{"compound": "NiCrAs", "space_group": "P-62m", "system": "-0.75% strain applied along the [11-20] axis", "method": "DFT (LDA)", "unit-cell parameter a [Å]": 5.865, "lattice parameter c [Å]": 3.614, "crystallographic density D_x [g/cm^3]": 8.633, "mean distance to the closest neighbouring atom [Å]": 2.306, "shortest bond length from Cr to its first coordination sphere [Å]": 2.421, "d_max from Cr to its first coordination shell [Å]": 3.065, "experiment": "unstrained NiCrAs (P-62m): a = 6.102, c = 3.654 Å (diffraction)"}
{"compound": "MoPBr", "space_group": "P-6m2", "system": "at 3 GPa", "method": "PBE+D3(BJ)", "unit-cell parameter a [Å]": 3.150, "lattice parameter c [Å]": 11.99, "crystallographic density D_x [g/cm^3]": 6.663, "mean distance to the closest neighbouring atom [Å]": 2.522, "shortest bond length from Mo to its first coordination sphere [Å]": 2.428, "d_max from Mo to its first coordination shell [Å]": 2.616}
{"compound": "ReMo₂S₆", "space_group": "Cm", "method": "PBE+D3(BJ)", "unit-cell parameter a [Å]": 16.32, "lattice constant b [Å]": 3.132, "lattice parameter c [Å]": 6.250, "crystallographic density D_x [g/cm^3]": 6.194, "mean distance to the closest neighbouring atom [Å]": 2.388, "lattice angle β of the conventional cell [degrees]": 106.8}
{"compound": "AlTi", "space_group": "I4₁/amd", "method": "DFT-PBE", "unit-cell parameter a [Å]": 3.856, "lattice parameter c [Å]": 8.826, "crystallographic density D_x [g/cm^3]": 3.788, "mean distance to the closest neighbouring atom [Å]": 2.727, "experiment": "AlTi (P4/mmm): density = 3.8 g/cm³ (given as specific gravity)"}